DFT results

TiN (100), bare, (1-ethyl-1,4-cyclohexadiene)(ethylbenzene)ruthenium adsorbed on a full inhibitor layer of trimethoxy(propyl)silane (bound by Si(nPr)(OMe)3 → SiC5H13O2* + CH3O*; 1.7 per nm²), simulation cell cross-section 1.78 nm²
functional: transition-state theory on optB88-vdW//r2SCAN+rVV10
remark: not checked against measurements; its electronic state is in doubt; with estimated vibrations
log10 k_des (k_des in s⁻¹) for desorption of the intact molecule at 150 °C: 9.8
log10 k_des (k_des in s⁻¹) for desorption of the intact molecule at 250 °C: 11.6
log10 k_des (k_des in s⁻¹) for desorption of the intact molecule at 350 °C: 12.8

γ-InSe, Ta interstitial (Ta(i))
functional: DD-RSH-CAM
remark: a lower state may be missing; a further charge may be stable; this method missed its lab check
lowest value of q among the stable charge states: -1 e

bare Cu(100) following hydrogen adsorption, 23.7 × 10¹⁴ cm⁻² H added, removal of one surface atom as CuH(g), 1.01 nm^2 surface supercell
functional: r2SCAN+rVV10
remark: not checked against measurements; a rebuilt layer, which a real surface needn't reach; an upper bound
removal energy at the easiest site found, with any ligands taken from the surface: 3.48 eV

N(CH3)3/Ir(111)
functional: rev-vdW-DF2
remark: this method missed its lab check
adsorption energy, with more negative values meaning stronger binding: -1.42 eV
energy of formation from CH4(g), NH3(g) and H2(g): 1.20 eV

AlHMe2 adsorbed on bare W(110), coverage 0.88 per nm², reacted: split into AlCH4 (on W) and CH3 (on W), 1 Al-C bond opened
functional: vdW-DF2
remark: the same calculation in r2SCAN+rVV10 missed its lab check; counts from the monomer, though the vapour can be largely dimers; other products may be lower
reactive adsorption energy E_ads vs. gas-phase adsorbate (more negative = stronger binding): -2.08 eV

InGaZnO4 [P2/m], Li–H defect pair (Li(Zn)–H(i)), ordered cations, ground-state configuration in each charge state
functional: HSEsol
remark: the supercell may bias an open shell's anisotropy; not checked against measurements
dE_f/dε_∥ ((001) biaxial strain, tension positive, charge state +1, EF = E_VBM): 58 meV/%
first derivative of the defect formation energy with respect to tensile strain, [100] uniaxial stress, q = +1, Fermi level pinned at the top of the valence band: 11 meV/%

gaseous Se(vinyl), name: vinylselenium
functional: ωB97X-D3(BJ)
central atom–ligand distance d(Se–C): 1.857 Å

Ti3Pt5 [Ibam], a < c < b
functional: r²SCAN
a-axis lattice constant: 5.450 Å
lattice parameter b: 10.984 Å
c lattice constant: 8.223 Å
experimental value: a = 5.441, b = 10.953, c = 8.169 Å (diffraction, on the paper's own axes)